Calculated properties

Calculations on rutile-type MgH2 with r2SCAN yield a gap slope with pressure of 11.2 meV/GPa, a computed gap slope with log volume of -0.58 eV, a computed least direct gap slope with log volume of -2.93 eV and a hydrostatic bulk modulus of 51.6 GPa. Experimentally, it has a bulk modulus of 43 GPa (give or take 2, at room temperature).
With r2SCAN, we obtain for Sr2PdGa3Ge4 (P-4m2) a mean Bader charge (Sr) of 1.40 e, a mean Bader charge (Pd) of -0.68 e, a mean Bader charge (Ga) of 0.01 e and a mean Bader charge (Ge) of -0.54 e.
With HSE06, we obtain for CaRe3(OH)3S4·3H2O (P-3) a computed least direct gap of 3.47 eV, a computed band gap with spin-orbit coupling of 3.32 eV and a computed least direct gap with spin-orbit coupling of 3.35 eV.
Calculations on AgCuGa2O4 (P-6m2, No. 187) with r2SCAN yield an electron mass (in the ab plane) of 0.58 m_e and an electron mass (along c) of 0.37 m_e.
With r2SCAN, we obtain for In2AlF5 (P4/mmm) an electrons per atom (filled shells, F 2p) of 5.7 and a band centre from the valence band top (filled shells, F 2p) of -4.20 eV.
With r2SCAN + spin-orbit coupling, we obtain for RbPaO3 (Pm-3m) a valence split off energy of 1.64 eV, a valence spin splitting of 0.00 meV, a valence spin splitting coefficient α of 0.00 eV Å, a conduction spin splitting of 0.00 meV and a conduction spin splitting coefficient α of 0.00 eV Å.
With r2SCAN, we obtain for Sr3Pd4As4 (Immm, No. 71) a states at the Fermi level per eV per atom of its element (Sr 4d) of 0.30, a states at the Fermi level per eV per atom of its element (Pd 4d) of 0.42, a states at the Fermi level per eV per atom of its element (As 4s) of 0.048 and a states at the Fermi level per eV per atom of its element (As 4p) of 0.57.
Calculations on Hf2TiZn5 (I4/mmm, No. 139) with r2SCAN yield a bulk modulus of 117 GPa.
Calculations on KZnPuTe3 (Cmcm, No. 63) with r2SCAN+rVV10 yield a mean Bader basin volume (K) of 22.5 Å³, a mean Bader basin volume (Zn) of 16.6 Å³, a mean Bader basin volume (Pu) of 22.8 Å³ and a mean Bader basin volume (Te) of 46.1 Å³.
With r2SCAN, we obtain for Sc6O (Pnma, No. 62) an elastic constant (C44) of 32.3 GPa, an elastic constant (C55) of 35.5 GPa and an elastic constant (C66) of 34.1 GPa.
Calculations on La8Ir3Te4Se (R-3m, No. 166) with r2SCAN+rVV10 yield a net spin moment (with spin-orbit coupling) of 0.89 μB per formula unit.
With r2SCAN, we obtain for TaNb4Sb4 (I4/m, No. 87) a reflectance (450 nm) of 45 %, a reflectance (550 nm) of 48 %, a reflectance (633 nm) of 51 % and a reflectance (650 nm) of 51 %.
With r2SCAN, we obtain for NdNiAl4 (Cmcm) a resistivity times mean free path along worst axis of 30.0 ×10⁻¹⁶ Ω m².
Calculations on Zr8O3N (C2/m, No. 12) with r2SCAN yield an elastic constant (C46) of -31.3 GPa.
With r2SCAN, we obtain for BaAg5Ga2 (Immm, No. 71) an interband ε2 (0.5 eV) of 59, an interband ε2 (0.75 eV) of 43, an interband ε2 (1 eV) of 36, an interband ε2 (1.25 eV) of 33, an interband ε2 (1.5 eV) of 22 and an interband ε2 (2 eV) of 13.
Calculations on Sc6AgAu5 (Cmmm, No. 65) with r2SCAN yield a mean Bader basin volume (Sc) of 11.2 Å³, a mean Bader basin volume (Ag) of 24.0 Å³ and a mean Bader basin volume (Au) of 28.5 Å³.
Calculations on Ti4Ru5Sn (P4/mmm) with r2SCAN yield an electrons per atom (filled shells, Sn 5p) of 2.6 and a band centre from the Fermi level (filled shells, Sn 5p) of -4.87 eV.
Calculations on Sb5O7I (P-62c) with r2SCAN+rVV10 yield a computed least direct gap of 2.99 eV and a computed band gap with spin-orbit coupling of 2.75 eV. In the lab, Sb5O7I (2MC, P21/c) shows an optical gap of 3.3 eV (single crystal, 298 K, optical absorption edge).
With r2SCAN, we obtain for MgIn8Sn2 (P4/mmm, No. 123) a states at Fermi level with spin-orbit coupling of 0.44 per eV per atom.
With r2SCAN, we obtain for ZrSnO4 (C2/c) a volume of 11.5 Å³ per atom.
Calculations on Pd12In3Al (P4/mmm, No. 123) with r2SCAN yield a states at the Fermi level per eV per atom of its element (Pd 4d) of 0.71, a states at the Fermi level per eV per atom of its element (In 5s) of 0.18, a states at the Fermi level per eV per atom of its element (In 5p) of 0.16 and a states at the Fermi level per eV per atom of its element (Al 3p) of 0.13.
Calculations on CaAu2F8 (Pnnm, No. 58) with r2SCAN yield a mean Bader charge (Ca) of 1.73 e, a mean Bader charge (Au) of 1.56 e and a mean Bader charge (F) of -0.61 e.
With r2SCAN, we obtain for WCo3 (P-6m2, No. 187) a resistivity times mean free path along worst axis of 39.0 ×10⁻¹⁶ Ω m².
Calculations on ScCo2RhB (P4/mmm, No. 123) with r2SCAN yield a log moment slope with log volume of 2.69 and a hydrostatic bulk modulus of 172 GPa.
With r2SCAN, we obtain for Cu4Au2Zn (I4/mmm, No. 139) a formation energy of -0.01 eV per atom.
Calculations on P2N7H12Br (P-1, No. 2) with r2SCAN+rVV10 yield an elastic constant (C44) of 7.2 GPa, an elastic constant (C55) of 12.4 GPa, an elastic constant (C66) of 9.2 GPa, an elastic constant (C14) of 0.7 GPa, an elastic constant (C15) of 2.7 GPa and an elastic constant (C16) of 1.8 GPa.
With r2SCAN, we obtain for YMgGaGe2 (P3m1, No. 156) an electrons per atom (filled shells, Ge 4s) of 1.4, a band centre from the Fermi level (filled shells, Ge 4s) of -8.99 eV, an electrons per atom (filled shells, Ge 4p) of 3.4 and a band centre from the Fermi level (filled shells, Ge 4p) of -2.77 eV.
Calculations on Sc12MgNi6 (Im-3) with r2SCAN yield a nearest neighbours (Ni–Ni) of 2.33 Å, a nearest neighbours (Sc–Ni) of 2.45 Å and a nearest neighbours (Sc–Mg) of 3.22 Å.
With r2SCAN, we obtain for TiFeRh4Zn2 (P4/mmm) a site moments (Ti) of -0.21 μB, a site moments (Fe) of 3.42 μB and a site moments (Rh) of 0.37 μB.
With r2SCAN, we obtain for the 237Np Mössbauer resonance in K3NpV2S6 (C2/m, No. 12) an isomer shift against NpAl2 (Np) of -1 mm/s.
Calculations on Ti5Ru4In (P4/mmm, No. 123) with r2SCAN yield a resistivity times mean free path along worst axis of 144 ×10⁻¹⁶ Ω m².
Calculations on C10H6CuN4O4 (P21/c, No. 14) with r2SCAN+rVV10 yield an electrons per atom (filled shells, N 2p) of 3.3, a band centre from the valence band top (filled shells, N 2p) of -4.62 eV, an electrons per atom (filled shells, H 1s) of 0.6 and a band centre from the valence band top (filled shells, H 1s) of -6.24 eV.